Calculated properties

YCu₂Lu [Fm3̄m] was studied in DFT-r2SCAN, where its density of electronic states g(E) within roughly 0.2 eV on either side of the Fermi level equals 0.501 states/eV per atom, its Fermi-surface average of vF equals 5.773 10⁵ m/s, its G_VRH equals 39.49 GPa, its Young's modulus (Voigt–Reuss–Hill average) equals 101.7 GPa, its second-order elastic constant C11 equals 132.2 GPa and its second-order elastic constant C12 equals 53.75 GPa. NbCd [Pmma] was studied in MS2, where its density of electronic states g(E) within roughly 0.2 eV on either side of the Fermi level equals 0.752 states/eV per atom and its Fermi-surface average of vF equals 3.947 10⁵ m/s. TaNbSiGe [Pmm2] (at a pressure of 1.5 GPa) was studied in DFT-PBEsol, where its density of electronic states g(E) within roughly 0.2 eV on either side of the Fermi level equals 0.371 states/eV per atom. In the lab, Pd (Fm-3m) shows a shear modulus of 48.3 GPa, a Young's modulus of 121 GPa, a C11 of 234.1 GPa (fcc, 0 K) and a C12 of 176.1 GPa (0 K, adiabatic). palladium was studied in DFT-r2SCAN, where its density of electronic states g(E) within roughly 0.2 eV on either side of the Fermi level equals 2.060 states/eV per atom, its Fermi-surface average of vF equals 2.913 10⁵ m/s, its G_VRH equals 41.31 GPa, its Young's modulus (Voigt–Reuss–Hill average) equals 115.4 GPa, its second-order elastic constant C11 equals 215.1 GPa and its second-order elastic constant C12 equals 170.9 GPa. NbW [P4/mmm] was studied in AM05, where its density of electronic states g(E) within roughly 0.2 eV on either side of the Fermi level equals 0.636 states/eV per atom and its Fermi-surface average of vF equals 7.426 10⁵ m/s. A sheet of VSeTe (+3% in-plane uniaxial strain perpendicular to the shortest lattice vector) was studied in DFT (LDA), where its density of electronic states g(E) within roughly 0.2 eV on either side of the Fermi level equals 0.866 states/eV per atom, its degree of spin polarisation around EF equals -6.84 % and its highest spin magnetic moment among all atomic sites equals 0.492 Bohr magnetons. When CaAl2 (Fd-3m) is measured, the Young's modulus is 85.5 GPa (nanoindentation) and the C11 is 97 GPa. MgCu2-type CaAl₂ was studied in DFT-PBE, where its density of electronic states g(E) within roughly 0.2 eV on either side of the Fermi level equals 0.459 states/eV per atom, its G_VRH equals 42.40 GPa, its Young's modulus (Voigt–Reuss–Hill average) equals 101.6 GPa, its second-order elastic constant C11 equals 111.4 GPa, its second-order elastic constant C12 equals 28.26 GPa and its second-order elastic constant C44 equals 42.95 GPa. TaMoS₃Se [P3m1] ((0001) biaxial strain, ε = +1.6%) was studied in LDA (VWN), where its density of electronic states g(E) within roughly 0.2 eV on either side of the Fermi level equals 0.428 states/eV per atom. TaGe [F4̄3m] was studied in r2SCAN+SOC, where its density of electronic states g(E) within roughly 0.2 eV on either side of the Fermi level equals 0.709 states/eV per atom and its Fermi-surface average of vF equals 4.104 10⁵ m/s. Ti₃SeS₂ [Cm] (+1.6% axial strain in the [100] direction) was studied in DFT-PBEsol (remark: doubtful), where its density of electronic states g(E) within roughly 0.2 eV on either side of the Fermi level equals 0.187 states/eV per atom. C15 CsBi₂ was studied in DFT (LDA) (remark: doubtful: the k-mesh, or the interpolation on it, may be too coarse), where its density of electronic states g(E) within roughly 0.2 eV on either side of the Fermi level equals 0.724 states/eV per atom. zirconium(IV) selenide [Fm3̄m] was studied in LAK, where its density of electronic states g(E) within roughly 0.2 eV on either side of the Fermi level equals 0.286 states/eV per atom and its Fermi-surface average of vF equals 2.515 10⁵ m/s. Within DFT-PBEsol, Al2AsP [Imm2] is found to have a density of electronic states g(E) within roughly 0.2 eV on either side of the Fermi level of 0.361 states/eV per atom. tin monophosphide [I4mm] was studied in r2SCAN+D3(BJ), where its density of electronic states g(E) within roughly 0.2 eV on either side of the Fermi level equals 0.233 states/eV per atom and its Fermi-surface average of vF equals 14.32 10⁵ m/s. IrCo₂Ni [P4/mmm] was studied in WC (remark: not the ground state), where its density of electronic states g(E) within roughly 0.2 eV on either side of the Fermi level equals 1.445 states/eV per atom, its Fermi-surface average of vF equals 2.689 10⁵ m/s, its degree of spin polarisation around EF equals -33.44 % and its highest spin magnetic moment among all atomic sites equals 1.543 Bohr magnetons. Within DFT-PBEsol, indium metal [I4̄3d] ((001) biaxial strain, ε = -2%) (remark: doubtful: the k-mesh, or the interpolation on it, may be too coarse) is found to have a density of electronic states g(E) within roughly 0.2 eV on either side of the Fermi level of 0.489 states/eV per atom.